Computed values

Task: estimate the mBJ result for rock-salt SrSe ((001) biaxial strain, ε_∥ = -3.6%, ε_⊥ = 0).
Answer: theoretical energy gap 2.8 eV
When unstrained SrSe (NaCl type, Fm-3m) is measured, the optical gap is 3.73 eV (300 K, absorption edge).

Task: estimate the HSE06 result for wurtzite BeO.
Answer: theoretical energy gap 9.5 eV
In experiments on BeO (P63mc), the band gap is 10.2 eV (bromellite).

Task: estimate the HSE06@PBE result for KMgSb (space group P4/nmm).
Answer: theoretical energy gap 1.9 eV

Task: estimate the PBEsol result for L12 Pd3Ti.
Answer: theoretical energy gap 0.0 eV

Q: What does r²SCAN+rVV10 give for GaBP2 (space group R3m, No. 160)?
A: The theoretical energy gap is 0.5 eV.

Q: What does PBEsol give for Mg2Si (space group Fm-3m) (-1.5% uniaxial strain along [001])?
A: The theoretical energy gap is 0.0 eV.
In the lab, unstrained Mg2Si (Fm-3m) shows a band gap of 0.77 eV (extrapolated to 0 K).

Task: estimate the HSE06@PBE result for cubic SrF2.
Answer: theoretical energy gap 9.1 eV

Task: estimate the LDA result for cubic HgTe (space group F-43m, No. 216) (under 4 GPa).
Answer: theoretical energy gap 0.0 eV
Experimentally, HgTe (F-43m) at ambient pressure has a band gap of 0 eV (a semimetal, at an unstated temperature).

Q: What does PBEsol give for zinc-blende GaSb (space group F-43m) (at 1 GPa)?
A: The theoretical energy gap is 0.1 eV.
Experiment gives GaSb (zinc blende, F-43m) at ambient pressure a band gap of 0.73 eV (300 K, direct).

Q: What does GW (G0W0@PBE) give for ordered Ga0.5Al0.5As (space group P3m1, No. 156) (under 4 GPa)?
A: The theoretical energy gap is 1.7 eV.

Task: estimate the BLYP result for Hf2Ge (space group I4/mcm, No. 140) (-1.2% (001) biaxial strain).
Answer: theoretical energy gap 0.0 eV
When unstrained Hf2Ge (I4/mcm) is measured, the band gap is 0 eV (metallic, no gap).

Task: estimate the PBE+D4 result for AlBAs2 (space group P-4m2, No. 115).
Answer: theoretical energy gap 0.7 eV